Calculated properties

Task: estimate the DFT-r2SCAN result for Pr$_{3}$Ni$_{4}$Ge$_{4}$ (Immm).
Answer: electrical resistivity at 300 K 55.0 micro-ohm cm

Q: What does r2SCAN + spin-orbit coupling give for n-type conduction in potassium tetraselenoantimonate (R3c)?
A: The peak thermoelectric power factor per relaxation time at room temperature is 3.1 ×10¹⁰ W/(m K² s), the peak thermoelectric power factor per relaxation time at 600 K is 7.7 ×10¹⁰ W/(m K² s) and the peak thermoelectric power factor per relaxation time at 900 K is 10 ×10¹⁰ W/(m K² s).

In the lab, MnCO3 (R-3c) shows a volume of 10.29 Å³/atom (295 K, diffraction).
Q: What does r2SCAN+U give for MnCO3 (P2/c)?
A: The cell volume per atom is 10.7 Å^3/atom.

Q: What does r2SCAN and HSE06 give for M-ytterbium tantalate?
A: The frequency of the most intense IR-active phonon is 537 cm-1, the I$_{IR}$ of the strongest band is 1323 km/mol, the total integrated IR intensity is 5979 km/mol and the ω$_{LO}$,max is 836 cm-1.

Task: estimate the r2SCAN+rVV10 result for Cs$_{2}$Se$_{3}$ (Cmc2$_{1}$) (at 300 K).
Answer: cubic-to-harmonic force ratio in percent at classical thermal displacements 28, four-phonon percentage of the total scattering rate of heat-carrying phonons 12 and percentage of κ$_{lat}$ carried by phonon coherences 17

Q: What does PBEsol + spin-orbit coupling give for BaIrIn$_{2}$ (Cmcm)?
A: The temperature coefficient of resistivity at room temperature is 0.34 % per K, the electrical resistivity at 77 K is 10 micro-ohm cm, the 300 K resistivity of a 8 nm line along the most conductive of the three axes is 44 micro-ohm cm, the current-weighted electron mean free path at room temperature is 5.3 nm, the Drude momentum relaxation time at room temperature is 10 fs and the electronic heat conductivity λ$_{e}$ at room temperature by the Wiedemann–Franz–Lorenz law is 15 W/(m·K).

Q: What does DFT-r2SCAN give for LaCr$_{4}$Al$_{8}$ (I4/mmm)?
A: The pressure coefficient dω/dp of the highest optical phonon is 5.9 cm-1/GPa, the γ$_{i}$ of the highest-frequency mode is 1.48, the lowest mode Grüneisen constant from 50 cm-1 upwards is 1.11 and the bulk modulus of elasticity is 92 GPa.

Q: What does DFT-r2SCAN give for Ba$_{6}$Lu$_{2}$W$_{3}$O$_{18}$ (R$\bar{3}$m)?
A: The rms displacement of Ba along c at 298 K is 0.086 Å, the u$_{rms}$,⊥c(Ba, 298 K) is 0.085 Å, the rms displacement of Lu along c at 298 K is 0.059 Å, the u$_{rms}$,⊥c(Lu, 298 K) is 0.058 Å, the rms displacement of W along c at 298 K is 0.057 Å and the u$_{rms}$,⊥c(W, 298 K) is 0.057 Å.

Q: What does r2SCAN + spin-orbit coupling give for Sr$_{2}$ZnSbP (Cmc2$_{1}$) (remark: The undoped crystal's own electrons and holes change the coefficient by 10 μV/K or more up to 10¹⁸ per cm³ at 600 K and up to 10¹⁹ at 900 K, and the second set's often at heavier doping and lower temperature too. Those values hang on the gap, and on giving electrons and holes the same relaxation time. r2SCAN usually makes a gap too narrow. HSE06 gives these bands a gap of 0.62 eV)?
A: The σ$_{a}$/τ (undoped, 300 K) is 0.0038 ×10¹⁸ per Ω m s, the σ$_{a}$/τ (undoped, 600 K) is 0.29 ×10¹⁸ per Ω m s, the σ$_{a}$/τ (undoped, 900 K) is 1.5 ×10¹⁸ per Ω m s, the intrinsic b-axis conductivity normalised by the relaxation time τ at room temperature is 0.00073 ×10¹⁸ per Ω m s, the intrinsic b-axis conductivity normalised by the relaxation time τ at 600 K is 0.052 ×10¹⁸ per Ω m s and the intrinsic b-axis conductivity normalised by the relaxation time τ at 900 K is 0.25 ×10¹⁸ per Ω m s.

Q: What does DFT-r2SCAN give for TmNiSb (F$\bar{4}$3m) (remark: signs depend on the cell's orientation)?
A: The piezoelectric modulus d$_{14}$ is 5.2 pC/N.

Q: What does HSE06 + spin-orbit coupling give for LaZnSbO (P4/nmm)?
A: The intrinsic S at room temperature is -195 μV/K, the intrinsic S at 600 K is -129 μV/K and the intrinsic S at 900 K is -91 μV/K.

Q: What does DFT-r2SCAN give for orthorhombic perovskite calcium zirconium sulfide (at 300 K)?
A: The a-axis κ$_{ph}$ within one 100 nm crystallite is 1.7 W/(m·K), the lattice thermal conductivity κ$_{L}$ of an individual 100 nm crystallite along the b axis is 1.7 W/(m·K) and the intragranular κ$_{lat}$ along the c axis (grain size 100 nm) is 1.5 W/(m·K).

Q: What does r2SCAN+U give for Co$_{2}$Si(P$_{2}$O$_{7}$)$_{2}$ (C2/c)?
A: The average Co vibrational frequency ω$_{av}$ is 193 cm-1, the average Si vibrational frequency ω$_{av}$ is 615 cm-1, the average P vibrational frequency ω$_{av}$ is 647 cm-1 and the average O vibrational frequency ω$_{av}$ is 537 cm-1.

Q: What does DFT-r2SCAN give for Y$_{2}$OS$_{2}$ (P2$_{1}$/c) (at 300 K)?
A: The lattice component of thermal conductivity (κ$_{l}$) is 3.9 W/(m·K), the lattice thermal conductivity without isotope scattering is 3.9 W/(m·K), the κ$_{L}$ at 100 nm grain size is 2.8 W/(m·K), the lattice thermal diffusivity is 2.1 mm²/s, the volumetric specific heat at constant volume is 1.89 MJ/(m³ K) and the heat-capacity-weighted anharmonic phonon linewidth as a percentage of frequency is 1.4.

Q: What does DFT-r2SCAN give for Y$_{2}$B$_{3}$C$_{2}$ (Cmmm)?
A: The maximum phonon energy is 200 meV.

Q: What does PBEsol + spin-orbit coupling give for C40 TaSi2 (P6222)?
A: The temperature coefficient of resistivity at room temperature is 0.40 % per K, the electrical resistivity at 77 K is 3.7 micro-ohm cm, the 300 K resistivity of a 8 nm line along the most conductive of the three axes is 36 micro-ohm cm, the current-weighted electron mean free path at room temperature is 7.7 nm, the Drude momentum relaxation time at room temperature is 12 fs and the electronic heat conductivity λ$_{e}$ at room temperature by the Wiedemann–Franz–Lorenz law is 22 W/(m·K).